First-principles data

crystal	space group	system	lab value	functional	remark	result
BaSrAl4Te4Se4	C222	-	-	hybrid DFT (HSE06)	-	formation energy -1.24 eV per atom
Cd5HgSTe5	Pmm2	-	-	PET-OMat-S (machine-learned potential)	-	shear modulus (Hill average) 14.28 GPa; Young's modulus (Hill average) 37.88 GPa; Poisson's ratio (Hill average) 0.326; longitudinal speed of sound in a polycrystal 3.106 km/s; transverse speed of sound in a polycrystal 1.578 km/s; elastic Debye temperature 161.7 K
palladium cobalt rhodium oxide PdCo2RhO6	#146	R3 order with 100% unlike pairs	-	CHGNet 0.3.0 (machine-learned potential)	-	volume 10.5 Å³ per atom
manganese gallium oxide MnGaO3	#194	-	-	DFT-PBEsol	-	volume 10.4 Å³ per atom
LiYbAu2P2	P-3m1	-	-	DFT (r2SCAN)	-	volume 18.5 Å³ per atom
sodium lutetium oxide NaLuO2	#141	-	-	DFT-PBEsol	-	formation energy -2.86 eV per atom
NiCO3 (nickelous carbonate)	#167	-1% uniaxial strain along [1-100]	-	DFT (r2SCAN)	not the ground state; doubtful	hole mass (harmonic mean over directions) 1.681 m_e
NbWAl2Rh2 intermetallic	#44	-	-	DFT-PBEsol	-	formation energy -0.42 eV per atom
AlAsSSe3	#1	+1.6% uniaxial strain along [010]	-	r²SCAN+D3(BJ)	-	calculated smallest direct gap 1.459 eV
SrMg2Sb2O8	#148	+0.75% biaxial strain in the (0001) plane	-	PET-MAD-S 1.6 (machine-learned potential)	-	energy relative to the unstrained cell 0.939 meV/atom; mean in-plane stress, positive in tension 1.492 GPa
hcp palladium	-	-	Pd (Fm-3m): band gap = 0 eV (a metal, no gap)	LAK	-	calculated band gap 0.00 eV
PdCoO2 delafossite	-	+2% uniaxial strain along [0001], other dimensions held	unstrained PdCoO2 (delafossite, R-3m): band gap = 0 eV (metallic, no gap)	hybrid DFT (HSE06)	-	calculated band gap 0.00 eV